Formula & Symmetry & Case & Theory & Remark & Result & experimental value \\
\hline
orthorhombic Ti2FeO6 & Fddd & - & r2SCAN+U & - & calculated min. direct gap 0.99 eV & - \\
hexagonal CrCl3 & P63/mcm & - & r2SCAN+rVV10 & - & magnetic moment per atom 0.0 Bohr magnetons per atom & CrCl3 (rhombohedral low-temperature phase, R-3): saturation moment per atom 0.75 μB (in a saturating field, 2 K, magnetization) \\
orthorhombic NaSmC2O6 & Pmc21 & - & PBE0 & 4f levels left out & calculated bandgap 7.4 eV & - \\
hexagonal Ni2Re3V & P-62m & - & DFT-r2SCAN & - & elastic shear modulus 122.1 GPa; Young's modulus 323 GPa & - \\
monoclinic CrGdSrO4 & C2/m & - & r2SCAN+U & - & ρ 6.68 g/cc; signed distance to the hull of all other phases (positive above) 5 meV per atom & - \\
scheelite-type VGdO4 & - & - & r2SCAN+U & - & maximum local magnetic moment 6.89 μB; magnetic polarization J 0.00 T; E(lowest non-FM order) − E(FM) -1 meV per magnetic atom & - \\
YAsOCl & P-3m1 & - & DFT-HSE06 & - & calculated min. direct gap 1.96 eV & - \\
trigonal Sn3CuBiSe5 & P3m1 & - & DFT-r2SCAN & - & volume per atom 26 Å3/atom & - \\
orthorhombic TiCoNa2O4 & Imma & - & DFT-r2SCAN & - & volume per atom 10 Å3/atom & - \\
C54 Al2Ru & - & - & DFT-PBE & - & elastic shear modulus 104 GPa; Young's modulus 258 GPa & - \\
tetragonal VCs5P2Br2 & P42/mmc & - & DFT-r2SCAN & - & formation energy -1.0 eV atom⁻¹ & - \\
TlCu(CN)2 & P4/mmm & - & HSE06, on the structure from r2SCAN & - & ion-clamped dielectric constant from the HSE06 hybrid functional 3.36 & - \\
rhombohedral Cr3P3N8 & R-3m & - & DFT-PBE & - & elastic shear modulus 205.3 GPa; Young's modulus 491 GPa & - \\
tetragonal Y2Si2O7 & P41212 & - & DFT-HSE06 & - & calculated bandgap 6.9 eV & - \\
monoclinic CuTbS2 & P21/c & - & DFT-r2SCAN & - & volume per atom 19 Å3/atom & volume 18.56 Å³/atom (diffraction) \\
rhombohedral CrFe3O6 & R32 & transition: Néel & r2SCAN+U fit to orders & - & mean-field T_N from exchange constants fitted to magnetic orderings 856 K; Curie-Weiss temperature from energy mapping -875 K; width of the magnon spectrum from mapping the energies of magnetic orders onto a spin model 114 meV; spin-wave speed c from a spin model fitted to the energies of magnetic orderings 25.2 km s⁻¹ & - \\
triclinic Al4Zn2Cu2Te9 & P1 & - & DFT-HSE06 & - & calculated min. direct gap 2.29 eV & - \\
hexagonal IrMnGe & P-62m & - & DFT-r2SCAN & - & maximum local magnetic moment 3.93 μB; magnetic polarization J 1.04 T; spin polarization ratio at the Fermi energy (absolute value) 16 %; E(lowest non-FM order) − E(FM) 40 meV per magnetic atom & - \\
trigonal TiCs2F6 & P-3m1 & - & DFT-PBE & - & volume per atom 20 Å3/atom & volume 18.59 Å³/atom (295 K, diffraction) \\
monoclinic Co2Cs2O5 & C2/c & - & r2SCAN+U & - & magnetic moment per atom 0.0 Bohr magnetons per atom & - \\
orthorhombic PdRu2VTi2Sb3 & Imm2 & no spin & DFT-r2SCAN & - & elastic shear modulus 56 GPa; Young's modulus 149 GPa & - \\
hexagonal KS & P-62m & - & DFT-r2SCAN & - & bulk elastic modulus 20 GPa & - \\
ScZrCr4 & P-3m1 & - & DFT-r2SCAN & - & formation energy 0.1 eV atom⁻¹ & - \\
tetragonal BiTe2 & P4/nmm & - & DFT-PBE & - & formation energy -0.1 eV atom⁻¹ & - \\